Simulation summary

r2SCAN predicts that a Cu-on-Ge substitution (Cu<sub>Ge</sub>) (site 2 of 3) in Ge<sub>3</sub>SnTe<sub>4</sub> in Pm (1 in 12) has a calculated widest gap near the Fermi level of 0.362 eV and a calculated gap between filled and empty levels of 0.000 eV. optB88-vdW gives the (101) surface of Ta<sub>4</sub>NbMo<sub>5</sub> intermetallic in P4/mmm (9.4 Å film) a work function of 4.2 eV. LDA predicts that the GeTe<sub>2</sub>Y<sub>3</sub> (100) surface in Immm (8.4 Å film) (remark: doubtful: it includes the strain energy of another functional's geometry) has a surface energy of 1.2 J/m2. r2SCAN predicts that a neutral Te vacancy defect (Vac<sub>Te</sub>) (site 1 of 7) in SeTe<sub>7</sub>Zn<sub>8</sub> in P3m1 (48-atom cell, from the pure elements) has a formation energy of 3.6 eV. r2SCAN+rVV10 gives a Pb-on-In substitution (Pb<sub>In</sub>) in indium aluminum sulfide (InAlS<sub>2</sub>) in Pnma (25% Pb) a calculated widest gap near the Fermi level of 0.408 eV and a calculated gap between filled and empty levels of 0.000 eV. r2SCAN+D4 gives Sb3AsSe6 in P21/m (remark: doubtful: it includes the strain energy of another functional's geometry) a formation energy of -0.2 eV/atom. MGGAC gives the Ge<sub>3</sub>SiTiW (100) surface in C2 (10.5 Å film) a density of states within about 0.2 eV of the Fermi level of 0.436 states/eV per atom. vdW-DF2 gives the (0001) surface of TaMo<sub>6</sub> intermetallic in R-3m (19.1 Å film) a work function of 4.4 eV. HSE06 gives the (100) surface of Ag8In3 in C2/m (13.5 Å film) a density of states within about 0.2 eV of the Fermi level of 0.278 states/eV per atom. r2SCAN gives NiTe in I4/m a volume of 20 Å³/atom. Experimentally, NiTe (P63/mmc) has a volume of 18.15 Å³/atom (diffraction). LDA predicts that the Br<sub>4</sub>Cs<sub>2</sub>I<sub>2</sub>Sn (101) surface in I4/mmm (12.8 Å film) has an electron affinity of 5.0 eV. optB88-vdW gives neutral Se on the S site (Se<sub>S</sub>) (site 2 of 3) in S<sub>3</sub>Se<sub>5</sub>Ta<sub>2</sub>W<sub>2</sub> in P3m1 (36-atom cell, from the pure elements) (remark: doubtful: it includes the strain energy of another functional's geometry) a formation energy of 0.7 eV. r2SCAN predicts that neutral Ir on the Mg site (Ir<sub>Mg</sub>) (next to 3 Ir and 5 Rh) in Mg<sub>4</sub>IrRh<sub>3</sub> intermetallic in R-3m (32-atom cell) has a density of states within about 0.4 eV of the Fermi level of 0.633 states/eV per atom. HISS predicts that hafnium zirconium carbide (HfZrC) in P3m1 has a calculated band gap of 0.0 eV. HSE06 predicts that CGe<sub>4</sub>Si<sub>4</sub>Sn in Cm has a calculated band gap of 0.0 eV. HSE06 gives CN<sub>4</sub>Si<sub>2</sub> in Aea2 a calculated widest gap near the Fermi level of 5.783 eV and a calculated gap between filled and empty levels of 5.783 eV. DD-PBE0 gives In2SiO5 in P-1 a calculated widest gap near the Fermi level of 5.211 eV and a calculated gap between filled and empty levels of 5.211 eV. N12 gives the (110) surface of Ta2Nb5 in I4/mmm (4.6 Å film) (remark: doubtful: it includes the strain energy of another functional's geometry) a surface energy of 2.5 J/m2. HSE06 predicts that the (100) surface of MgPb4S4Se in Imm2 (8.1 Å film) has an ionization potential of 4.9 eV. r2SCAN gives BeSeTe<sub>3</sub>Zn<sub>3</sub> in Cm a bulk modulus of 55 GPa. HSE06 gives an O-on-N substitution (O<sub>N</sub>) (4-fold site) in Ba<sub>5</sub>F<sub>2</sub>N<sub>4</sub>Nb in Amm2 (1 in 16) a substitution energy of -3.0 eV. PBEsol gives a neutral Ni-on-Co antisite in Ti2CoNi2Si4 in P3m1 (36-atom cell) a density of states within about 0.4 eV of the Fermi level of 0.295 states/eV per atom. PBEsol predicts that URh₂Ge₂(1 0 0) surface in P4/nmm (6.2 Å film) (remark: not the ground state; doubtful: the cell's symmetry or starting geometry may have kept it from a lower structure) has a work function of 4.1 eV. SG4 predicts that Cs7NaTe8 in Cm has an electron effective mass of 0.76 m_e. PBEsol predicts that a neutral Ba vacancy defect (Va<sub>Ba</sub>) (12-fold site) in barium vanadium oxide (Ba<sub>2</sub>V<sub>2</sub>O<sub>5</sub>) in P4/mmm (36-atom cell) has a density of states within about 0.4 eV of the Fermi level of 0.583 states/eV per atom, a spin polarisation near the Fermi level of 36.92 %, a net spin moment of the cell of 10.36 μB and a largest spin moment on one atom of 0.985 μB. PBEsol+DMFT predicts that a Ni-on-Rh substitution (Ni<sub>Rh</sub>) in AsRhS in Pca2<sub>1</sub> (1 in 8) has a largest lasting moment of a d shell in the paramagnet of 0.186 μB and a largest instantaneous moment of a d shell of 1.166 μB. MGGAC gives the (11-20) surface of cerium titanium oxide (CeTi<sub>2</sub>O<sub>6</sub>) in P-31m (5.1 Å film) an ionization potential of 7.4 eV. r2SCAN+SOC gives an As-on-P substitution (As<sub>P</sub>) in hafnium iron phosphide (HfFeP) in Pnma (1 in 8) a density of states within about 0.4 eV of the Fermi level of 0.624 states/eV per atom. HSE06 predicts that YScVAsO8 in I-4m2 has a density of 4.309 g/cm³, a mean distance to the nearest neighbour of 1.783 Å, a lattice constant a of 6.952 Å, a lattice constant c of 6.183 Å, a mean distance from Y to its 8 nearest neighbours of 2.325 Å and a mean distance from Sc to its 8 nearest neighbours of 2.280 Å. r2SCAN+D4 predicts that Ga substituting for Zn in ZnAu2F8 in P21/c (1 in 4) has a calculated widest gap near the Fermi level of 1.827 eV and a calculated gap between filled and empty levels of 0.000 eV. PBEsol gives a neutral Fe vacancy defect (Vac<sub>Fe</sub>) in FePt<sub>2</sub>Ni<sub>5</sub> intermetallic in Cmmm (32-atom cell) a density of states within about 0.4 eV of the Fermi level of 1.335 states/eV per atom, a spin polarisation near the Fermi level of -42.54 %, a net spin moment of the cell of 24.21 μB and a largest spin moment on one atom of 2.936 μB. r2SCAN predicts that Zr10Ga3Bi3 in P-62m has a lattice constant a of 8.403 Å and a lattice constant c of 5.764 Å.